First-principles data

Compound & Space group & Theory & Result & measured \\
\hline
ordered Mg0.25Cd0.75Se & P3m1 & MACE-MPA-0 (machine-learned potential) & G_Hill 14.06 GPa; Young's modulus E in the Hill approximation 37.80 GPa; single-crystal elastic constant C11 60.33 GPa; single-crystal elastic constant C12 34.11 GPa; single-crystal elastic constant C13 26.65 GPa; single-crystal elastic constant C33 69.27 GPa & - \\
ZrN & P6_3/mmc & PET-OMat-S (machine-learned potential) & G_Hill 138.9 GPa; Young's modulus E in the Hill approximation 346.9 GPa; single-crystal elastic constant C11 439.8 GPa; single-crystal elastic constant C12 135.7 GPa; single-crystal elastic constant C13 113.7 GPa; single-crystal elastic constant C33 468.1 GPa & ZrN (Fm-3m): Young's modulus 392 GPa (polycrystal, sound velocity); ZrN (rock salt, Fm-3m): shear modulus 153 GPa (average shear modulus) \\
Cd2Mg3S4Te & R3m & PET-OMat-S (machine-learned potential) & G_Hill 17.29 GPa; Young's modulus E in the Hill approximation 46.34 GPa; single-crystal elastic constant C11 70.87 GPa; single-crystal elastic constant C12 38.12 GPa; single-crystal elastic constant C13 34.09 GPa; single-crystal elastic constant C33 79.40 GPa & - \\
CdHgSeTe & P3m1 & Stillinger-Weber (force field) & G_Hill 20.36 GPa; Young's modulus E in the Hill approximation 53.35 GPa; single-crystal elastic constant C11 74.38 GPa; single-crystal elastic constant C12 33.24 GPa; single-crystal elastic constant C13 31.49 GPa; single-crystal elastic constant C33 80.99 GPa & - \\
alpha-SnO & P4/nmm & optB88-vdW & G_Hill 21.56 GPa; Young's modulus E in the Hill approximation 54.29 GPa; single-crystal elastic constant C11 86.29 GPa; single-crystal elastic constant C12 76.94 GPa; single-crystal elastic constant C13 16.52 GPa & - \\
ordered Ga0.5Al0.5Sb & P3m1 & DFT (PBE) & G_Hill 27.02 GPa; Young's modulus E in the Hill approximation 67.84 GPa; single-crystal elastic constant C11 86.68 GPa; single-crystal elastic constant C12 30.03 GPa; single-crystal elastic constant C13 20.15 GPa; single-crystal elastic constant C33 102.3 GPa & - \\
V3S2 & R32 & PET-OMat-S (machine-learned potential) & G_Hill 48.84 GPa; Young's modulus E in the Hill approximation 130.9 GPa; single-crystal elastic constant C11 170.4 GPa; single-crystal elastic constant C12 96.07 GPa; single-crystal elastic constant C13 120.0 GPa; single-crystal elastic constant C33 253.0 GPa & - \\
cubic GeSe & - & DFT (PBEsol) & G_Hill 50.33 GPa; Young's modulus E in the Hill approximation 121.0 GPa; single-crystal elastic constant C11 190.8 GPa; single-crystal elastic constant C12 5.98 GPa; single-crystal elastic constant C44 32.70 GPa; Poisson's ratio (Voigt–Reuss–Hill average) 0.202 & - \\